Within r2SCAN+SOC, Hf2Si (I4/mcm) is found to have a mean atomic volume of 18.5 Å^3/atom.

Within optB86b-vdW, Na2LiN9 (C2/m) is found to have a mean atomic volume of 13.2 Å^3/atom.

Ba2MgS2Br2 (I4/mmm) was studied in r2SCAN+D3(BJ), where its mean atomic volume equals 28.8 Å^3/atom.

Within r2SCAN, ordered ZnS0.2Te0.8 (Imm2) is found to have a mean atomic volume of 26.6 Å^3/atom.

Within LDA, 1T-VSe2 (P-3m1) (remark: doubtful) is found to have a mean atomic volume of 18.3 Å^3/atom.

When unstrained KAuO2 (Pmmm) is measured, the volume is 15.75 Å³/atom (diffraction). KAuO2 (Cmcm) ((001)-plane biaxial strain: +1.5%) was studied in r2SCAN, where its mean atomic volume equals 19.6 Å^3/atom.

Within r2SCAN, K2InBiI5Br (P1) is found to have a mean atomic volume of 45.9 Å^3/atom.

FePdNi2B2 (Fmm2) was studied in PET-OMat-S (machine-learned potential) (remark: not the ground state), where its mean atomic volume equals 9.7 Å^3/atom.

Ga2Al5P4Sb3 (R3m) (+4.5% biaxial strain in the (11-20) plane) was studied in PBE0+SOC, where its mean atomic volume equals 25.6 Å^3/atom.

Within PET-OMat-S (machine-learned potential), NiAs-type AlP (P63/mmc) is found to have a mean atomic volume of 16.2 Å^3/atom.

Within PET-OMat-S (machine-learned potential), Ag2ZnTiTe4 (I-4) is found to have a mean atomic volume of 31.6 Å^3/atom.

Within MACE-MPA-0 (machine-learned potential), PbZn2SeTe2 (Cm) is found to have a mean atomic volume of 32.5 Å^3/atom.

In experiments on unstrained CdTe (F-43m), the volume is 34.01 Å³/atom (diffraction). Within WC, zinc-blende CdTe (F-43m) (+1% biaxial strain in the (111) plane) is found to have a mean atomic volume of 34.3 Å^3/atom.

Within MACE-MPA-0 (machine-learned potential), ordered AlAs0.25Sb0.75 (Pmm2) is found to have a mean atomic volume of 28.1 Å^3/atom.

Within HSE06, Mo2WRu3Ni6 (C2/m) ((001)-plane biaxial strain: -1.2%) is found to have a mean atomic volume of 12.1 Å^3/atom.

Within r2SCAN, Fe2CoGe (P4/mmm) (remark: doubtful) is found to have a mean atomic volume of 12.2 Å^3/atom.